Calculated properties

We ran PET-OMat-S (machine-learned potential) on InTe (space group Fm-3m) (at 2 GPa) (remark: without LO-TO splitting) and found that its highest-frequency Γ mode without LO–TO splitting is 82 cm-1.
We ran GFN1-xTB (tight binding) on Ga2PAs (space group P-4m2, #115) ((100) in-plane biaxial strain of +1%) and found that its total energy per atom referenced to zero strain is 1.714 meV/atom and its direction-averaged in-plane stress σip (positive for tension) is 1.211 GPa.
When wurtzite BeTe (space group P63mc) (-2.25% biaxial strain in the (0001) plane) is calculated with DFT-PBEsol, the static relative permittivity is 8.4.
When Ga5AlAs6 (space group P3m1, #156) is calculated with SevenNet-l3i5 (machine-learned potential), the E_f is -0.36 eV/atom.
We ran WC on CoNi3 (space group R-3m, #166) (uniaxial [0001] strain of -1.5%, laterally clamped) and found that its mean density of states in a window of roughly ±0.2 eV centred on EF is 1.207 states/eV per atom, its mean magnitude of the group velocity on the Fermi surface is 2.968 10⁵ m/s, its spin polarisation in the vicinity of the Fermi level is -72.81 % and its maximum site-projected spin moment is 1.657 μB. When unstrained CoNi3 (Fm-3m) is measured, the ordered moment is 1.9 μB (for Co, neutron diffraction).
We ran DFT-PBEsol on a two-dimensional structure of SbNbC2 (uniaxially strained in-plane by -2.4%, normal to a shortest lattice vector) and found that its directionally averaged hole effective mass (harmonic mean) is 0.611 m_e, its total energy per atom referenced to zero strain is 5.958 meV/atom and its σ2D (uniaxial, tensile positive) is -3.139 N/m.
When wurtzite gallium phosphide (space group P63mc, #186) (uniaxial strain ∥ [11-20]: +1.2%) is calculated with GW (G0W0@PBEsol), the computed smallest direct gap is 1.859 eV. When GaP (P63mc) is measured, the band gap is 2.19 eV (nanostructure, film, 10 K, photoluminescence excitation).
We ran DFT-r2SCAN on SiGe (space group P63/mmc, #194) and found that its bulk modulus B is 83 GPa.
We ran DFT-PBE on Ga2AlP3 (space group I-4m2) and found that its mean atomic volume is 20.9 Å3/atom.
We ran EAM (force field) on AuAgCu2 (space group P4/mmm) and found that its second-order elastic constant C44 is 61.68 GPa, its Poisson's ratio from the Hill-averaged bulk and shear moduli is 0.396, its vL (polycrystal) is 3.646 km/s, its isotropic aggregate VS is 1.514 km/s and its θD from elastic constants is 208.7 K.
We ran PBE+D3(BJ) on RbAgI2 (space group P-3m1, #164) and found that its E_f is -1.06 eV/atom.
When lonsdaleite (carbon) (4 GPa) is calculated with PBE0@PBE, the computed smallest direct gap is 7.004 eV. In experiments on C (diamond, Fd-3m) at ambient pressure, the smallest direct gap is 7.12 eV (onset of direct absorption, natural diamond, optical absorption).
When SnGe3 (space group P-3m1, #164) (+4.5% biaxial strain in (0001), no Poisson relaxation) is calculated with DFT-PBEsol, the total energy per atom referenced to zero strain is 42.73 meV/atom and the direction-averaged in-plane stress σip (positive for tension) is 5.316 GPa.
We ran vdW-DF-C09 on alpha-Ti (space group P63/mmc) (-2.4% biaxial strain in the (0001) plane, other dimensions held) and found that its lowest zone-centre optic mode frequency (negative when imaginary) is 125.4 cm-1.
We ran revTPSS on MoRu11 (space group R32, #155) and found that its mean density of states in a window of roughly ±0.4 eV centred on EF is 0.895 states/eV per atom.
We ran PET-MAD-S 1.6+D3(BJ) (machine-learned potential) on AgGaSTe (space group R3m) and found that its mean atomic volume is 25.9 Å3/atom.